| Formula | Space group | System | experiment | Method | Volume [Å³ per atom] |
|---|---|---|---|---|---|
| 1T-palladium ditelluride | - | at 3 GPa | PdTe2 (P-3m1) at ambient pressure: volume = 23.90 Å³/atom (113 K, diffraction) | GGA-PBEsol | 22.8 |
| tetragonal Mn2O5Sr2 | P4/mmm, no. 123 | no spin | Mn2O5Sr2 (Pbam): volume = 12.58 Å³/atom (diffraction) | LDA | 11.3 |